Calculated properties

MACE-MPA-0 (machine-learned potential) predicts that Sn substituting for Al (site 3 of 3) in Ag4Al3 in I4mm (1 in 15) has a substitution energy of 0.58 eV.

PET-OMat-S (machine-learned potential) gives CaNaClBr₂ in Cmcm, orthorhombic a bulk modulus of 19 GPa.

DFT-PBEsol gives Sn₃La₆O₂ in I4/mmm, tetragonal a bulk modulus of 64 GPa.

Experiment gives AgAlO2 (Pna21) a band gap of 2.83 eV. B3PW91 predicts that 2H-silver aluminate has a calculated widest gap near the Fermi level of 3.249 eV and a calculated gap between filled and empty levels of 3.249 eV.

DFT-PBEsol predicts that a (0 1 0) slab of SnGaAg₂Sr in Imm2, orthorhombic (slab thickness = 9.0 Å) has a density of states within about 0.2 eV of the Fermi level of 0.609 states/eV per atom.

DFT-HSE06 predicts that ordered Rb₂S₀.₅Se₀.₅ in P4/mmm, tetragonal has a calculated widest gap near the Fermi level of 2.802 eV and a calculated gap between filled and empty levels of 2.802 eV.

DFT-PBEsol gives a neutral v_Hf center (15-fold site) in MnHf₅Sb₂ in C2/c, monoclinic (calculated in a cell of 32 atoms) a density of states within about 0.4 eV of the Fermi level of 0.889 states/eV per atom, a spin polarisation near the Fermi level of 2.71 % and a largest spin moment on one atom of 0.804 μB.

DFT-HSE06 gives a (1 0 0) slab of In₄Cu₂Au in C2/m, monoclinic (slab thickness = 3.6 Å) (remark: doubtful: it includes the strain energy of another functional's geometry) a surface energy of 0.80 J/m².

HSE06+D3(BJ) gives a Sb_Se center (site 4 of 4) in ordered W₀.₇₅Mo₀.₂₅Se₂ in P6̄m2, hexagonal (substitution level 1/24) a calculated widest gap near the Fermi level of 0.936 eV and a calculated gap between filled and empty levels of 0.000 eV.

DFT-r2SCAN gives vanadium replacing Mo (8-fold site) in Mo₃Ti₂ in R3̄m, rhombohedral (substitution level 1/21) a lattice constant a of 4.423 Å, a lattice constant c of 13.91 Å, a mean distance from the doped site to its 8 nearest neighbours of 2.704 Å and a change in volume per atom of -0.130 %.

DFT-r2SCAN gives a (1 1 0) slab of Co₄RuZr₅ in P4/mmm, tetragonal (slab thickness = 9.0 Å) a magnetic moment of 0.22 μB per atom.

DFT-HSE06 gives a (1 1 0) slab of ordered W₀.₆₂₅Mo₀.₃₇₅ in P4/mmm, tetragonal (slab thickness = 8.9 Å) (remark: doubtful) a density of states within about 0.2 eV of the Fermi level of 0.636 states/eV per atom.

DFT-PBEsol gives a neutral v_Ba center (site 2 of 2) in NiBa₂P in R3m, rhombohedral (vs. pure elements, 28 atoms/cell) a formation energy of 1.87 eV.

HSE06+D3(BJ) gives Fe substituting for Ga (site 1 of 4) in In4Ga4SSe7 in Cm (1 in 8) (remark: doubtful) a calculated widest gap near the Fermi level of 0.366 eV.

DFT-r2SCAN predicts that Nb₂HfSb in Cmcm, orthorhombic has a lattice constant a of 4.401 Å, a lattice constant b of 20.21 Å and a lattice constant c of 3.608 Å.

SCAN predicts that Sn₄Ag in Ccce, orthorhombic (remark: doubtful: it includes the strain energy of another functional's geometry) has a formation energy of 0.09 eV per atom.

DFT-r2SCAN gives a (1 1 0) slab of RhIr₂Fe in Pmm2, orthorhombic (slab thickness = 8.7 Å) (remark: not the ground state; doubtful) a work function of 5.26 eV.

mBJ gives NiCdCs₂F₆ in Fm3̄m, cubic (remark: not the ground state) an electron effective mass of 1.63 electron masses.

DFT (LDA) gives a neutral Oᵢ center in Zr₈C₄O in P4̄m2, tetragonal (vs. pure elements, 26 atoms/cell) (remark: doubtful: it includes the strain energy of another functional's geometry) a formation energy of -6.51 eV.

DFT-HSE06 gives a (1 1 0) slab of GaIr₂W in P4/mmm, tetragonal (slab thickness = 10.0 Å) a calculated band gap of 0.00 eV.

DFT-r2SCAN predicts that SnCd3TeSe3 in Fmm2 has a density of states within about 0.4 eV of the Fermi level of 0.145 states/eV per atom.

DFT-PBEsol gives a (101̄0) slab of GaRhZr in P6̄2m, hexagonal (slab thickness = 18.7 Å) a density of states within about 0.2 eV of the Fermi level of 0.648 states/eV per atom.

DFT-PBEsol gives a (1 0 0) slab of Pt₂BaAs₂ in I4/mmm, tetragonal (slab thickness = 8.9 Å) (remark: doubtful) a density of states within about 0.2 eV of the Fermi level of 0.500 states/eV per atom.

DFT-r2SCAN predicts that a (010)-cut slab of Mg₂BN₂Br (t ≈ 10 Å, outermost B atoms replaced with P) has an electron affinity of 2.72 eV.

DFT-HSE06 gives a neutral v_Ti center in Pt₅TiP in P4/mmm, tetragonal (calculated in a cell of 28 atoms) (remark: doubtful) a density of states within about 0.4 eV of the Fermi level of 0.206 states/eV per atom.

DFT (LDA) predicts that the (100) surface of BaCu2Sb2 in P4/nmm (4.6 Å film) has a work function of 3.82 eV.

LAK gives Zn₄NiRh₃ in P4/mmm, tetragonal a density of states within about 0.4 eV of the Fermi level of 0.590 states/eV per atom.

TPSS gives a neutral Ti_Ta center (site 1 of 2) in NbTa₂TiC₃ in R3m, rhombohedral (calculated in a cell of 28 atoms) a density of states within about 0.4 eV of the Fermi level of 0.519 states/eV per atom.

DFT-r2SCAN gives Cd₃S₂Te in P6₃mc, hexagonal a volume of 28.4 Å³ per atom.

DFT-PBEsol predicts that the (10-10) surface of UCuGa in P63/mmc (15.8 Å film) has a magnetic moment of 0.82 μB per atom.

r²SCAN+rVV10 predicts that Sb substituting for V in corundum-type V2O3 in R-3c (1 in 16) (remark: doubtful: it includes the strain energy of another functional's geometry) has a substitution energy of 4.94 eV.

DFT-HSE06 predicts that a neutral v_Te center in Cd₇Se₅Te₂ in I4̄m2, tetragonal (calculated in a cell of 28 atoms) has a calculated widest gap near the Fermi level of 1.198 eV and a calculated gap between filled and empty levels of 1.198 eV.